DFT results

Ir4Co5 (space group I4/mmm, tetragonal), (100) slab, 7.7-Å-thick slab by r2SCAN+rVV10 → surface formation energy 3.21 J/m^2
C40 CrSi2 (space group P6222, hexagonal), Cd_Si defect, 1 out of 18 by r²SCAN → energy of substitution 3.07 eV
BiIO4 (space group Pca21, orthorhombic), P_O defect (site 2 of 4), 1 out of 16 by LDA (remark: doubtful: the moment doesn't fit the electron count, so bands are partly filled on this k-mesh) → net spin magnetic moment per cell 0.594 μ_B, maximum site-projected spin moment 0.166 μ_B
Mg2PdAu6 (space group C2/m, monoclinic), (010) slab, 5.9-Å-thick slab by rev-vdW-DF2 → density of states N(E) averaged over approximately EF ± 0.2 eV 0.402 states/eV per atom
ZrB2 (space group P-3m1, trigonal), Sc_Zr defect, 1 out of 18 by r²SCAN → energy of substitution 0.10 eV
TiTa2C2 (space group C2/c), (110) surface, 8.8 Å film by HSE06 → calculated band-gap energy 0.00 eV
ZnTe (space group Pmmn, orthorhombic), (010) slab, 19.8-Å-thick slab by HSE06 → calculated smallest direct gap 2.259 eV [experiment: bulk ZnTe (F-43m): band gap = 2.26 eV]
ZrTa3C4 (space group R-3m, rhombohedral) by SCAN+rVV10 → density of states N(E) averaged over approximately EF ± 0.4 eV 0.283 states/eV per atom
Ni3Au2CuSn2 (space group Pm) by PBEsol → density of states N(E) averaged over approximately EF ± 0.4 eV 0.564 states/eV per atom
Cd4STe3 (space group Pmm2), Ga substituting for Cd (next to 4 Te), 1 in 16 by r²SCAN → a-axis lattice constant 4.517 Å, lattice constant b 9.047 Å, c lattice constant 6.358 Å, average distance from the dopant site to its 4 nearest neighbors 2.744 Å, ΔV_atom/V_atom -0.062 %
BeCd3S4 (space group P-43m, cubic), Se_S defect, 1 out of 16 by HSE06 → energy of substitution 0.18 eV
CaCuSn (space group Pnma), As substituting for Sn, 1 in 8 by r2SCAN+SOC → density of states N(E) averaged over approximately EF ± 0.4 eV 0.383 states/eV per atom
SrSeO3 (space group Pnma, orthorhombic), (100) slab, 6.2-Å-thick slab by MACE-MPA-0+D3(BJ) (machine-learned potential) → surface formation energy 0.45 J/m^2
Mo2Ru5 (space group R-3m, rhombohedral) by v2-sregTM → density of states N(E) averaged over approximately EF ± 0.4 eV 1.134 states/eV per atom
pyrite-type ZnO2, (110) slab, 6.9-Å-thick slab by r²SCAN → EA 3.98 eV
RuCo2Ni3Al6 (space group P2/m, monoclinic) by PBEsol → formation energy per atom -0.65 eV/atom
VNiP (space group P-62m), Fe substituting for Ni, 1 in 9 by PBEsol (remark: doubtful: the average over energy may be far from the value at the Fermi level itself, and can even change the other way) → density of states N(E) averaged over approximately EF ± 0.4 eV 0.936 states/eV per atom
Y6Ge2SbSe3 (space group P-1, triclinic), neutral Sb_Y defect (next to 1 Ge, 2 Sb and 3 Se), supercell of 36 atoms by rMS-RPBEl → density of states N(E) averaged over approximately EF ± 0.4 eV 0.217 states/eV per atom
FrNa2AsS4 (space group I-42m, tetragonal) by PET-MAD-S 1.6 (machine-learned potential) (remark: without LO-TO splitting) → highest Γ-point phonon frequency 391 cm^-1
Mg2RhCoSb2 (space group C2/c, monoclinic), Fe_Rh defect, 1 out of 4 by PBEsol → a-axis lattice constant 8.448 Å, lattice constant b 12.35 Å, c lattice constant 5.972 Å, average distance from the dopant site to its 12 nearest neighbors 2.784 Å, ΔV_atom/V_atom -0.589 %
MgZn2S2Se (space group Imm2) by SOGGA (remark: without LO-TO splitting) → highest Γ-point phonon frequency 367 cm^-1
CaYSe2F (space group P4/nmm, tetragonal) by r2SCAN+D3(BJ)-ATM → formation energy per atom -2.78 eV/atom
Mg8LaSb6 (space group R-3, rhombohedral) by r2SCAN+SOC → density of states N(E) averaged over approximately EF ± 0.4 eV 0.210 states/eV per atom
VPd3 (space group Pm-3m), (111) surface, 4.4 Å film by LDA (remark: doubtful) → WF 5.33 eV
Sr2HFCl2 (space group P-4m2, tetragonal), neutral Vac_Sr defect, supercell of 24 atoms by TASK (remark: doubtful: differences from other cells or methods may come from unequal k-meshes, smearings or other settings) → maximum site-projected spin moment 0.388 μ_B
EuHg3, film, in (0001) orientation,, approximately 8 Å thick, with La on the outermost Eu sites by PBEsol → maximum site-projected spin moment 6.887 μ_B
C2N2H5Cl (space group Cmc21, orthorhombic), nanosheet, N = 3 layers by HSE06+D3 → me* 2.96 mₑ
SnPtO4 (space group I41md, tetragonal) by MACE-MPA-0 (machine-learned potential) → volume per atom 12.0 Å3/atom
Ru3Ga2Al (space group Cmmm, orthorhombic) by PBEsol → lowest zone-center optical phonon frequency (negative if imaginary) 83.03 cm^-1
Ag5In2Sn (space group Pmmm, orthorhombic) by SOGGA11 (remark: doubtful: the k-mesh, or the interpolation on it, may be too coarse) → density of states N(E) averaged over approximately EF ± 0.4 eV 0.330 states/eV per atom
Hg2Zn4SeTe5 (space group P3m1, trigonal), neutral Vac_Te defect (site 2 of 5), supercell of 48 atoms by HSE06 → calculated largest energy gap near the Fermi level 0.757 eV, calculated energy separation between the highest filled and lowest empty states 0.757 eV
Li2PtBr6 (space group P-31m), sheet, 1 layer by mBEEF → EA 5.18 eV